DFT results

Crystal & Space group & Theory & Mean atomic volume [A^3/atom] & observed \\
\hline
Al$_{3}$BO$_{6}$ & P1 & r2SCAN & 8.4 & - \\
double perovskite calcium magnesium tungstate & - & r²SCAN+U & 11.6 & volume = 11.60 Å³/atom (293 K, diffraction) \\